DFT results

LDA predicts that Bi2O3 (bismuth oxide) (space group Fd-3m, #227) has an electron effective mass of 0.53 mₑ.

PBE gives intermetallic Ni7AuIn4 (space group P-6m2, #187) (at 8 GPa) a density of states within about 0.4 eV of the Fermi energy of 0.644 states/eV per atom.

PBE+D3(BJ) predicts that WTiSSe3 (space group P3m1, #156) has a density of states within about 0.2 eV of the Fermi energy of 0.283 states/eV per atom.

rev-vdW-DF2 predicts that Tl (space group Im-3m) has a density of states within about 0.2 eV of the Fermi energy of 0.492 states/eV per atom, a VRH shear modulus G of 7.07 GPa, a Hill Young's modulus EH of 19.69 GPa, a C11 of 34.81 GPa, a C12 of 28.31 GPa and a C44 of 11.82 GPa. In the lab, it shows a C11 of 43 GPa (at 523 K, by inelastic neutron scattering), a C12 of 39 GPa (at 523 K, by inelastic neutron scattering) and a C44 of 12 GPa (at 523 K, by inelastic neutron scattering). In the lab, Tl (P63/mmc) shows a Young's modulus of 7.9 GPa. In the lab, Tl (hexagonal, P63/mmc) shows a shear modulus of 2.8 GPa.

LAK predicts that ordered W0.25Mo0.75Se2 (space group P-6m2, #187) has an electron effective mass of 0.59 mₑ.

PBEsol gives Ag2Cu2Al (space group R3m) (+2.4% uniaxial strain along [0001]) (remark: doubtful) an applied uniaxial stress (σ > 0 for tension) of 3.480 GPa.

r2SCAN gives ordered Hf0.5Zr0.5GeO4 (space group C222, #21) an electron effective mass of 0.55 mₑ.

WC gives Pb2FeNbO6 (lead iron niobium oxide) (space group Pmm2, #25) a calculated energy band gap of 0.45 eV. As measured, PbFe0.5Nb0.5O3 (perovskite, Cm) has a band gap of 2.55 eV (powder, UV-Vis spectroscopy).

PBEsol predicts that CuAgAl2Se4 (copper silver aluminum selenide) (space group I-4, #82) (+2% biaxial strain in the (001) plane) has an electron effective mass of 0.11 mₑ.

PBE gives Hf3SnO8 (hafnium tin oxide) (space group Pmm2, #25) (+1% uniaxial strain along [100]) a calculated energy band gap of 2.62 eV.

r2SCAN+D4 predicts that ordered GaP0.2As0.8 (space group Cm, #8) has an electron effective mass of 0.07 mₑ.

PBEsol predicts that cubic CaRuO3 has a formation energy from the elements of -1.79 eV per atom.